Computed values

compound & space group & case & theory & remark & result & expt. \\
\hline
Ti3Al & I4/mmm & (100) surface, 3.9 Å film & HSE12s & - & work function 3.56 eV & - \\
wurtzite zinc selenide & - & Mn-for-Zn substitution (Mn$_{Zn}$), 1-in-18 replacement & LMBJ & - & net spin moment of the cell 5 μB; largest spin moment on one atom 4.239 μB & - \\
Ag$_5$Bi$_2$O$_6$ & No. 162 & Cu-for-Ag substitution (Cu$_{Ag}$) (3-fold site), 1-in-15 replacement & vdW-DF2 & - & density of states within about 0.4 eV of the Fermi level 0.335 states/eV per atom; net spin moment of the cell 0.002 μB; largest spin moment on one atom 0.001 μB & - \\
Ba$_3$SrHf$_2$Se$_8$ & No. 6 & - & BEEF-vdW & doubtful: it includes the strain energy of another functional's geometry & energy of formation -1.76 eV/atom & - \\
Ta$_2$WRu$_9$ & No. 123 & neutral missing Ta atom (V$_{Ta}$), 48-atom supercell, referenced to the pure elements & optB86b-vdW & doubtful: it includes the strain energy of another functional's geometry & defect formation energy 4.61 eV & - \\
HfNiBi & No. 51 & - & r²SCAN+D3(BJ) & - & volume 21.6 Å³/atom & - \\
In$_5$GaS$_8$ & No. 82 & neutral In self-interstitial (In$_{i}$), supercell size: 28 atoms & PBEsol & - & largest shift of a host atom 1.232 Å & - \\
AgC$_{4}$N$_{3}$ & Ima2 & Be substituting for Ag, site fraction 1/4 & rVV10 & - & net spin moment of the cell 1 μB; largest spin moment on one atom 0.062 μB & - \\
Ti2MnTe6 & C2/m & sheet, 2 layers & rVV10 & - & density of states within about 0.2 eV of the Fermi level 0.490 states/eV per atom; spin polarisation near the Fermi level -7.40 %; largest spin moment on one atom 2.965 μB & - \\
Ge$_{11}$Si & No. 146 & neutral missing Ge atom (V$_{Ge}$) (site 6 of 7), 48-site supercell, μ_Si at the Si-rich limit & HSE06 & doubtful: it includes the strain energy of another functional's geometry & defect formation energy 3.26 eV & - \\
Ba2Au6AgZn & C2/m & - & LDA & - & energy of formation -0.34 eV/atom & - \\
Ca$_4$IrO$_6$ & No. 167 & P-for-O substitution (P$_{O}$), 4.17% P doping & r2SCAN & - & lattice constant a 9.211 Å; lattice constant c 11.43 Å; mean distance from the doped site to its nearest neighbour 1.682 Å; change in volume per atom 2.139 % & - \\
(101) BaCa surface & No. 129 & 8.3 Å slab & vdW-DF3-opt2 & - & density of states within about 0.2 eV of the Fermi level 1.732 states/eV per atom & - \\
WAlO4 & Cmmm & - & r²SCAN-L & - & density of states within about 0.4 eV of the Fermi level 0.183 states/eV per atom & - \\
Sr3Pd8Au & C2/m & neutral Pd-on-Sr antisite (16-fold site), 36-atom cell & r²SCAN+SOC & - & density of states within about 0.4 eV of the Fermi level 0.714 states/eV per atom & - \\
GeSeTe & No. 25 & - & LDA & - & density of states within about 0.2 eV of the Fermi level 0.306 states/eV per atom; mean Fermi velocity 6.651 10⁵ m/s; shear modulus (Hill average) 17.05 GPa; Young's modulus (Hill average) 44.29 GPa; Poisson's ratio (Hill average) 0.298 & - \\
ScCoP & No. 157 & neutral missing Co atom (V$_{Co}$), supercell size: 27 atoms & WC & doubtful: the result may owe much to the strain of another method's geometry & net spin moment of the cell 4.637 μB; largest spin moment on one atom 0.772 μB & - \\
La6GaSb2 & P-62m & (10-10) surface, 14.7 Å film & r²SCAN+D3(BJ)-ATM+SOC & - & density of states within about 0.2 eV of the Fermi level 1.351 states/eV per atom & - \\
TaCo$_2$ & No. 227 & - & PBEsol & - & volume 12.2 Å³/atom & volume = 12.59 Å³/atom (diffraction) \\
Co$_5$Ni$_4$Cu$_2$Ag & No. 8 & - & PBEsol & - & mean distance from Cu to its 12 nearest neighbours 2.496 Å; mean distance from Ag to its 12 nearest neighbours 2.585 Å & - \\
Co2PdNi2 & R-3m & - & EAM (force field) & without LO-TO splitting & top optical phonon 296 cm-1 & - \\
HfTiAsP & P63mc & Te substituting for P, 1 in 8 & r²SCAN+rVV10 & doubtful: it includes the strain energy of another functional's geometry & substitution energy 2.35 eV & - \\
Cd6SSeTe4 & P3m1 & neutral Se-on-Te antisite (site 1 of 4), 36-atom cell & PBEsol & - & calculated gap between filled and empty levels 0.176 eV & - \\
(001) Pt$_2$Pd$_8$Sn surface & No. 12 & 5.9 Å slab & r2SCAN & - & calculated band gap 0.00 eV & - \\
(110) Sc$_3$Co$_2$Pd surface & No. 123 & 4.4 Å slab & r2SCAN & - & density of states within about 0.2 eV of the Fermi level 0.849 states/eV per atom; spin polarisation near the Fermi level -35.79 %; largest spin moment on one atom 1.343 μB & - \\
V$_{15}$Al & No. 221 & neutral B interstitial (B$_{i}$), 32-site supercell, μ_V at the V-rich limit & HSE06 & doubtful: it includes the strain energy of another functional's geometry & defect formation energy -0.15 eV & - \\
In$_7$Al & No. 225 & neutral missing In atom (V$_{In}$) (next to 2 Al and 10 In), 32-site supercell, μ_Al at the Al-rich limit & PBEsol & doubtful & defect formation energy 0.24 eV & - \\
(101) Hf$_4$NiAl surface & No. 124 & 6.1 Å slab & SOGGA & doubtful: it includes the strain energy of another functional's geometry & surface energy 2.13 J/m2 & - \\
RuIr$_2$NiAl$_4$ & No. 99 & Pt-for-Ir substitution (Pt$_{Ir}$) (14-fold site), 1-in-8 replacement & r2SCAN & - & density of states within about 0.4 eV of the Fermi level 0.267 states/eV per atom & - \\
(001) HfPd$_4$Au$_4$ surface & No. 139 & 7.8 Å slab & BEEF-vdW & doubtful: it includes the strain energy of another functional's geometry & surface energy 1.44 J/m2 & - \\
8H-silicon carbide & - & - & B3LYP & - & calculated widest gap near the Fermi level 3.419 eV; calculated gap between filled and empty levels 3.419 eV & band gap = 2.86 eV (8H, indirect, exciton gap) \\
(100) Ti$_2$NbAl$_5$ surface & No. 139 & 3.9 Å slab & PBEsol & - & work function 4.25 eV & - \\